First-principles data

At the r²SCAN and HSE06 level, the calcium iridium fluoride CaIrF6 [R-3, No. 148] shows a static relative permittivity of 4.8.
According to r²SCAN+rVV10, cesium auride oxide [P6_3/mmc, No. 194] (remark: without LO-TO splitting) has a highest phonon wavenumber at q = 0 (without LO–TO splitting) of 337 1/cm.
According to r2SCAN, lutetium carbodiimide [R32, No. 155] (remark: without LO-TO splitting) has a highest phonon wavenumber at q = 0 (without LO–TO splitting) of 2090 1/cm. When Lu2(CN2)3 (R-3c) is measured, the highest zone-centre phonon is 2080 cm⁻¹ (infrared).
According to HSE06+SOC, electrons in Ca2(PO4)Cl [Pbcm, No. 57] has a S at carrier concentration 1e+18 cm⁻³ and T = 600 K of -496 uV/K, a S at carrier concentration 1e+19 cm⁻³ and T = 600 K of -300 uV/K and a S at carrier concentration 1e+20 cm⁻³ and T = 600 K of -127 uV/K.
According to r²SCAN+SOC, holes in barium magnesium sulfide BaMgS2 [Pmmn, No. 59] has a S at carrier concentration 1e+18 cm⁻³ and T = 600 K of 691 uV/K, a S at carrier concentration 1e+19 cm⁻³ and T = 600 K of 494 uV/K, a S at carrier concentration 1e+20 cm⁻³ and T = 600 K of 313 uV/K and a S at carrier concentration 1e+21 cm⁻³ and T = 600 K of 174 uV/K.
At the r2SCAN level, the calcium nitride CaN [C2/m, No. 12] shows a net magnetic moment μ of 0.00 μB/atom.
According to r²SCAN+U and HSE06, MnGeTeO6 [P312] has a position of the strongest infrared absorption band of 534 1/cm, an absolute infrared intensity of the most intense band of 2068 km/mol, a total infrared intensity of 5744 km/mol and a maximum polar LO phonon wavenumber of 746 1/cm.
According to r2SCAN, Cu2HgSnSe3S [Cm, No. 8] (at T = 300 K) has a κ_L of 1.6 W/m-K, a lattice thermal conductivity κ_l in the absence of isotopic disorder of 1.6 W/m-K, a phonon thermal conductivity for a grain size of 100 nm of 0.93 W/m-K, a thermal diffusivity of the lattice of 0.95 mm²/s, an isochoric volumetric heat capacity of 1.66 MJ/(m³ K) and a heat-capacity-weighted anharmonic linewidth-to-frequency ratio in percent of 4.8.
At the HSE06 level, BaFe2(P2O7)2 [P-1, No. 2] shows a high-frequency relative permittivity of 2.88, a refractive index n of 1.70, a birefringence Δn of 0.041, a reflectivity below the band gap of 0.067 and a high-frequency polarizability α_∞ of 26.1 Å³ per formula unit.
At the r2SCAN level, Ba3P3N7 [P2/c, No. 13] (at T = 300 K) shows a median speed of the phonons responsible for heat conduction along the hardest heat-flow direction of 1.9 km s⁻¹ and a median lifetime of heat-carrying phonons along the direction of lowest thermal conductivity of 32 ps.
At the r²SCAN+rVV10 level, K4SnTe2Se2 [Pnma] (at 300 K) shows a κ_L along a in a single 100 nm grain of 0.28 W/m-K, an intragranular κ_lat along the b axis (grain size 100 nm) of 0.41 W/m-K and a lattice thermal conductivity κ_L of an individual 100 nm crystallite along the c axis of 0.32 W/m-K.
According to r²SCAN+U+rVV10, SnMoO2 [P2/c] has a Fermi-level density of states g(E_F) in the presence of SOC of 0.13 per eV per atom.
According to r2SCAN, Ag2GeSeS2 [Cmc2_1, No. 36] has a u_rms(Se) along a at 298 K of 0.194 angstrom, a u_rms(Se) along b at 298 K of 0.112 angstrom, a 298 K rms displacement ⟨u_c²⟩^(1/2) of selenium atoms of 0.111 angstrom, a u_rms(S) along a at 298 K of 0.136 angstrom, a u_rms(S) along b at 298 K of 0.155 angstrom and a 298 K rms displacement ⟨u_c²⟩^(1/2) of sulfur atoms of 0.169 angstrom.
At the r2SCAN level, the barium indium tantalum oxide Ba4InTaO8 [Cmmm, No. 65] (at T = 600 K) shows a κ_L of 1.8 W/m-K, a lattice thermal conductivity κ_l in the absence of isotopic disorder of 1.8 W/m-K, a phonon thermal conductivity for a grain size of 100 nm of 1.5 W/m-K, a thermal diffusivity of the lattice of 0.74 mm²/s, an isochoric volumetric heat capacity of 2.39 MJ/(m³ K) and a heat-capacity-weighted anharmonic linewidth-to-frequency ratio in percent of 7.8.
At the r2SCAN level, zinc titanium nitride [Pna2_1, No. 33] (remark: signs depend on the cell's orientation) shows a piezoelectric constant d15 of -0.9 pC/N, a piezoelectric constant d24 of 0.0 pC/N, a piezoelectric constant d31 of 3.1 pC/N, a piezoelectric constant d32 of 2.6 pC/N and a piezoelectric constant d33 of -7.0 pC/N.
At the HSE06 level, Ag2Mn3(P2O7)2 [P-1, No. 2] shows a high-frequency relative permittivity of 3.06, a refractive index n of 1.75, a birefringence Δn of 0.017, a reflectivity below the band gap of 0.074 and a high-frequency polarizability α_∞ of 26.6 Å³ per formula unit.